## MoGeO2 (11-20) surface (R-3m), 5.6 Å slab
HSE06 results
calculated band gap: 0.00 eV

## silicon monosulfide (Cmc21), 2D form, number of layers: 2
r²SCAN+D3(BJ) results
calculated band gap: 0.35 eV

## Ba2Au6Tl5In (Pm)
TM results
calculated band gap: 0.00 eV

## ThCr2Si2-type SrCo2Si2 (I4/mmm)
mBEEF results
calculated band gap: 0.00 eV

## RhCo2 (P4/nmm), (101) surface, 10.0 Å film
HSE06 results
calculated band gap: 0.00 eV

## LaPd2GaGe (100) surface (P4/nmm), 4.3 Å slab
HSE06 results
calculated band gap: 0.00 eV

## half-Heusler MnIrSn
HSE06 results
calculated band gap: 0.00 eV

## KLiS (11-20) surface (P63/mmc), 8.3 Å slab
r²SCAN results
calculated band gap: 2.94 eV

## Ru4FeIr4 (100) surface (I4/mmm), 8.0 Å slab
r²SCAN results
calculated band gap: 0.00 eV

## MoPt2Se4STe (P1)
r²SCAN results
calculated band gap: 0.18 eV

## NaTmS2O8 (P21/m), (010) surface, 3.4 Å film
HSE06 results
calculated band gap: 3.68 eV

## RuIn3 (100) surface (Pnma), 10.9 Å slab
HISS results
calculated band gap: 0.00 eV

## Zr2RhAu6 (C2/m), (100) surface, 12.0 Å film
r²SCAN+rVV10 results
calculated band gap: 0.00 eV

## anti-CdCl2-type cesium oxide (11-20) surface, 8.3 Å slab
r²SCAN results
calculated band gap: 1.03 eV
experiment: bulk Cs2O (R-3m): band gap = 2.0 eV

## Y3MnAl3Si2 (P-62m)
HSE06 results
remark: not the ground state
calculated band gap: 0.00 eV

## CsRbLi2Cd2Te4 (C222)
r²SCAN results
calculated band gap: 2.01 eV

## Ag2In3 (C2/m)
r²SCAN+rVV10 results
calculated band gap: 0.00 eV

## Cu4Al (10-11) surface (P-3m1), 9.0 Å slab
HSE12s results
calculated band gap: 0.00 eV

## VSn2S2Se4 (Cm), 2D form, number of layers: 2
HSE06+D3(BJ) results
remark: doubtful
calculated band gap: 0.22 eV

## Mg3Sn5O8 (Cmm2)
HSE06+D3 results
calculated band gap: 1.20 eV

## CaNiRuGe2 (I-4m2)
r²SCAN results
calculated band gap: 0.00 eV

## silver aluminum selenide (11-20) surface (R-3m), 5.6 Å slab
HSE06 results
calculated band gap: 2.22 eV
experiment: bulk AgAlSe2 (I-42d): band gap = 2.7 eV (powder, diffuse reflectance)

## YbPdIr (Imma)
HSE06 results
remark: 4f levels left out
calculated band gap: 0.00 eV

## Pd2SnPbF12 (R-3m)
r²SCAN0 results
calculated band gap: 3.83 eV

## CaZnPH (R-3m), (11-20) surface, 8.0 Å film
HSE06 results
calculated band gap: 2.13 eV

## MnP-type ZrTe (Pnma)
HSE06 results
calculated band gap: 0.00 eV

## Mg2C (Fm-3m)
SCAN results
calculated band gap: 1.04 eV

## K2Pd3Te4 (001) surface (Fmmm), 20.2 Å slab
HSE06 results
calculated band gap: 0.97 eV

## Mg3PdZn, (110) film, about 9 Å thick (on the ordered crystal's own axes), with Al for the outermost Mg
HSE06 results
calculated band gap: 0.00 eV

## U2Sb2BiAs (P-4m2)
mBEEF results
calculated band gap: 0.00 eV

## SrCaNF (11-20) surface (R3m), 10.8 Å slab
HSE06 results
calculated band gap: 1.56 eV

## LaZn3Si (100) surface (I4mm), 4.2 Å slab
r²SCAN results
calculated band gap: 0.00 eV